Simulation summary

DFT-PBEsol run on MnPt [No. 123], ε_biax = +0.75% in the (110) plane finished: DOS near EF (about ±0.4 eV) = 0.628 states/eV per atom, highest Γ-point phonon frequency of the simulation cell = 230.9 cm⁻¹, maximum local spin moment = 3.517 μB, elastic strain energy = 1.417 meV/atom, half-trace of the in-plane stress tensor (compression negative) = 2.208 GPa; vs measured: unstrained MnPt (P4/mmm): ordered moment 4.3 μB (powder, for Mn, 295 K, neutron diffraction)
DFT-HSE06 run on Ba3CaSe4 [No. 65] finished: ΔEf = -2.23 eV/atom
PET-OMat-S+D3(BJ) (machine-learned potential) run on AlGa2Te3 [No. 12], -2.4% uniaxial strain parallel to [010] finished: minimum optical phonon frequency ω_min at the Γ point (imaginary modes negative) = 37.72 cm⁻¹
PET-OMAD-S (machine-learned potential) run on Hf2RhZn [No. 225] finished: volume = 17.3 Å³ per atom